DFT results

PET-MAD-S 1.6 (machine-learned potential) predicts that AlAsInSb (space group #25) ((001) biaxial strain, ε = +0.5%) (remark: without LO-TO splitting) has a top zone-centre optical mode of 324 cm-1.
EAM (force field) gives α-Zr (space group #194) (uniaxial strain ∥ [112̄0]: +2%, transverse dimensions constant) (remark: without LO-TO splitting) a top zone-centre optical mode of 180 cm-1.
Measurements on Ge (diamond, Fd-3m) find a highest zone-centre phonon of 300.7 cm⁻¹ (single crystal, 298 K, Raman scattering). r2SCAN meta-GGA predicts that 4H-Ge (remark: without LO-TO splitting) has a top zone-centre optical mode of 300 cm-1.
PET-OMat-S (machine-learned potential) predicts that CMo₃N₄Ta₂ (space group #156) (remark: without LO-TO splitting) has a top zone-centre optical mode of 696 cm-1.
In experiments on O2Zr (monoclinic, P21/c), the highest zone-centre phonon is 753 cm⁻¹ (powder, Raman spectroscopy). GGA-PBE gives O₂Zr (space group #29) (remark: without LO-TO splitting) a top zone-centre optical mode of 698 cm-1.
GGA-PBEsol predicts that CdMg₂O₄Zn (space group #156) (+2% biaxial strain in (112̄0), no Poisson relaxation) (remark: without LO-TO splitting) has a top zone-centre optical mode of 587 cm-1.
SevenNet-l3i5 (machine-learned potential) gives Mg₅O₇Zn₂ (space group #71) (remark: without LO-TO splitting) a top zone-centre optical mode of 576 cm-1.
GGA-PBE gives Al3SbAs2 (space group P3m1) (on the lattice of Ga3SbAs2) (remark: without LO-TO splitting) a top zone-centre optical mode of 354 cm-1.
GGA-PBEsol gives LaAg2 (space group P6/mmm) (on the lattice of LaCu2) (remark: without LO-TO splitting) a top zone-centre optical mode of 275 cm-1.
r2SCAN meta-GGA predicts that TiNbCN (space group P4/mmm) (on the lattice of HfNbCN) (remark: without LO-TO splitting) has a top zone-centre optical mode of 506 cm-1.
PET-OMat-S (machine-learned potential) gives In₂N₄TiZn (space group #187) (remark: without LO-TO splitting) a top zone-centre optical mode of 545 cm-1.
GGA-PBEsol predicts that AlO₄P (space group #82) ((001) biaxial strain, ε = -2.25%) (remark: without LO-TO splitting) has a top zone-centre optical mode of 1083 cm-1.
SevenNet-0 (machine-learned potential) predicts that O₆Pb₂PdZn (space group #146) (remark: without LO-TO splitting) has a top zone-centre optical mode of 467 cm-1.
MACE-MPA-0 (machine-learned potential) predicts that Ge₂O₆TiZr (space group #25) (remark: doubtful: it relaxed to a cell whose proportions differ from the given one's by over 8%; without LO-TO splitting) has a top zone-centre optical mode of 815 cm-1.
rVV10 gives TiPBr (space group P-6m2) (remark: without LO-TO splitting) a top zone-centre optical mode of 420 cm-1.
PET-MAD-S 1.6 (machine-learned potential) predicts that Cd₃SeTe₂ (space group #156) (remark: without LO-TO splitting) has a top zone-centre optical mode of 176 cm-1.
PET-MAD-S 1.6 (machine-learned potential) gives Al₃AsP₂ (space group #156) ((101̄0) biaxial strain, ε = +1.5%) (remark: without LO-TO splitting) a top zone-centre optical mode of 427 cm-1.
SevenNet-l3i5 (machine-learned potential) predicts that SrHfO3 (space group R3m) (remark: without LO-TO splitting) has a top zone-centre optical mode of 559 cm-1.
GGA-PBEsol predicts that half-Heusler LuNiSb (space group F-43m) (+2.4% biaxial strain in the (111) plane) (remark: without LO-TO splitting) has a top zone-centre optical mode of 201 cm-1.
Experiment gives In3P2Sb (alloy, F-43m) a highest zone-centre phonon of 295 cm⁻¹ (film, room-temperature Raman scattering). LDA+SOC predicts that In₃P₂Sb (space group #119) ((110) biaxial strain, ε = -1.5%) (remark: without LO-TO splitting) has a top zone-centre optical mode of 312 cm-1.
EAM (force field) predicts that AgCu2Al (space group R-3m) (remark: without LO-TO splitting) has a top zone-centre optical mode of 266 cm-1.
SevenNet-l3i5 (machine-learned potential) predicts that GeO₈Si₃ (space group #47) (remark: without LO-TO splitting) has a top zone-centre optical mode of 901 cm-1.
PET-OMAD-S (machine-learned potential) predicts that a sheet of MoSe2 (-1.5% biaxial strain in its plane) (remark: without LO-TO splitting) has a top zone-centre optical mode of 361 cm-1.
GGA-PBEsol predicts that BaCd2Sb2 (space group P-3m1) (on the lattice of BaCd2As2) (remark: without LO-TO splitting) has a top zone-centre optical mode of 181 cm-1.
SevenNet-0 (machine-learned potential) gives O₄SiSn (space group #119) (remark: without LO-TO splitting) a top zone-centre optical mode of 825 cm-1.
GGA-PBEsol gives AlH₆La (space group #166) (remark: without LO-TO splitting) a top zone-centre optical mode of 1623 cm-1.
GGA-PBE predicts that Au₂CsK (space group #123) (remark: without LO-TO splitting) has a top zone-centre optical mode of 115 cm-1.
MACE-MPA-0 (machine-learned potential) predicts that MnCuCd2 (space group P4/mmm) (remark: without LO-TO splitting) has a top zone-centre optical mode of 183 cm-1.
GGA-PBE gives Na2Pt (space group P63/mmc) (remark: without LO-TO splitting) a top zone-centre optical mode of 218 cm-1.
GGA-PBEsol predicts that AlInN₂ (space group #122) (+3.6% biaxial strain in (001), no Poisson relaxation) (remark: without LO-TO splitting) has a top zone-centre optical mode of 619 cm-1.
PET-OMat-S (machine-learned potential) gives Ge₆Pb₂Si₃Sn (space group #157) (remark: without LO-TO splitting) a top zone-centre optical mode of 329 cm-1.
vdW-DF-cx gives BaSe₃ (space group #113) ((001) biaxial strain, ε = +2.25%) (remark: without LO-TO splitting) a top zone-centre optical mode of 220 cm-1.